Simulation summary

PET-OMat-S (machine-learned potential) predicts that NiMgAs in #216 has an isotropic shear modulus μ (Hill approximation) of 42.59 GPa, a Young's modulus (Voigt–Reuss–Hill average) of 110.4 GPa, an elastic constant C11 of 140.4 GPa, an elastic constant C12 of 65.56 GPa, an elastic constant C44 of 46.44 GPa and a ν (Hill average) of 0.297.
rVV10 gives C₄H₁₀S in #1 a calculated min. direct gap of 3.768 eV.
SevenNet-l3i5 (machine-learned potential) gives MgCu₂SiTe₄ in #38 an atomic volume of 29 Å³/atom.
PET-OMAD-S (machine-learned potential) gives La₂RhPt₃Ge₄ in #115 an atomic volume of 19 Å³/atom.
r2SCAN predicts that ordered CuAl₀.₂₅Ga₀.₇₅O₂ in #1 (remark: doubtful) has a directional harmonic mean hole mass ⟨1/m_h*⟩⁻¹ of 5.115 m0.
PET-OMat-S (machine-learned potential) predicts that HfSi₃O₈ in #10 has an atomic volume of 9 Å³/atom.
PBEsol predicts that GeTe₂ in #122 has a unit-cell parameter a of 5.814 Å, a cell parameter along the c axis of 11.22 Å, a crystallographic density D_x of 5.742 g/cm3 and an average nearest-neighbor distance of 2.618 Å.
LAK predicts that Pt₂NiAl₃ in #115 (at a pressure of 4 GPa) has a D(E) averaged from about 0.2 eV below to about 0.2 eV above E_F of 0.466 states/eV per atom.
r2SCAN gives Hf₃Sn in #223 a ΔH_f of -0.2 eV atom⁻¹.
PBEsol gives HfNb₃Si₂Ge₂ in #6 (shear strain of +3.6% between the [001] and [010] directions) a D(E) averaged from about 0.2 eV below to about 0.2 eV above E_F of 0.562 states/eV per atom, a strain-induced change in total energy of 8.653 meV atom⁻¹ and a shearing stress of 4.804 GPa.
r2SCAN gives UNi₄Al in #216 (+1% (001) biaxial strain) a D(E) averaged from about 0.2 eV below to about 0.2 eV above E_F of 1.247 states/eV per atom, a strain-induced change in total energy of 1.775 meV atom⁻¹ and a mean in-plane normal stress in the tension-positive convention of 2.086 GPa.
rev-vdW-DF2 predicts that ZrTiSe2Te2 in P3m1 has a ΔH_f of -1.0 eV atom⁻¹.
rev-vdW-DF2 predicts that W₃ZrS₆Te₂ in #44 has a D(E) averaged from about 0.4 eV below to about 0.4 eV above E_F of 0.410 states/eV per atom.
PET-OMat-S (machine-learned potential) gives Fe5S6 in P-31c a bulk modulus of 97 GPa.
vdW-DF gives C₆Br₄F₈N₂O₆ in #2 (remark: doubtful: it includes the strain energy of another functional's geometry) a ΔH_f of -0.7 eV atom⁻¹.
r2SCAN predicts that Cs2RhF5 in P4/mmm has a crystallographic density D_x of 4.416 g/cm3, an average nearest-neighbor distance of 2.267 Å, a unit-cell parameter a of 6.567 Å, a cell parameter along the c axis of 4.043 Å and an average distance from the F site to the atoms in its nearest-neighbour shell of 1.996 Å.
r2SCAN gives Nb4FeIr3 in I4/mmm an elastic constant C33 of 415.5 GPa, an elastic constant C44 of 105.3 GPa, a ν (Hill average) of 0.366, a polycrystalline longitudinal elastic wave velocity v_l of 5.175 km/s, a speed of sound (shear waves, polycrystal) of 2.378 km/s and a Debye temperature derived from elastic moduli of 320.2 K.
HSE06 predicts that MgY2Ni9 in R3m (-1.5% biaxial strain in the (10-10) plane) has a net magnetic moment μ of 0.3 Bohr magnetons per atom.
PBEsol+D3(BJ) predicts that GaSe in P63/mmc has an atomic volume of 24 Å³/atom. Experiment gives GaSe (P-6m2) a volume of 24.14 Å³/atom (diffraction).
PET-MAD-S 1.6 (machine-learned potential) gives Sc₂In₃AlN₆ in #156 (+3.6% (0001) biaxial strain) a strain-induced change in total energy of 40.32 meV atom⁻¹ and a mean in-plane normal stress in the tension-positive convention of 14.79 GPa.
RPA@PBEsol predicts that TiCoFe₄ in #216 (remark: doubtful: it includes the strain energy of another functional's geometry) has a ΔH_f of 0.0 eV atom⁻¹.
MACE-MPA-0 (machine-learned potential) predicts that Mn₂AgSnS₄ in #82 has a lowest optical phonon frequency at Γ (imaginary shown as negative) of 44.63 cm^-1.
TM gives BaGa₂B₂S₇ in #155 an average electron effective mass of 0.76 m0.
MACE-MPA-0 (machine-learned potential) gives LiHfIrSi in #216 an atomic volume of 15 Å³/atom.